Simulation summary

DD-r2SCANH run on YN in P63/mmc, +3% shear strain between [1-100] and [11-20] finished: calculated E_g (direct) = 2.233 eV [experiment: unstrained YN (Fm-3m): smallest direct gap = 1.45 eV (powder, optical absorption edge)]
DFT-LDA run on cubic Al5AgS8 in #216 finished: calculated band gap E_g = 1.38 eV
OFR2 run on cubic perovskite BaMoO3 in Pm-3m, -0.5% uniaxial strain along [001] finished: D(E) averaged from about 0.2 eV below to about 0.2 eV above E_F = 0.378 states/eV per atom, E_strain = 0.184 meV atom⁻¹, longitudinal stress in uniaxial tension (+) or compression (−) = -1.010 GPa
r²SCAN run on hexagonal CsBC in #187 finished: formation energy per atom = 0.74 eV atom⁻¹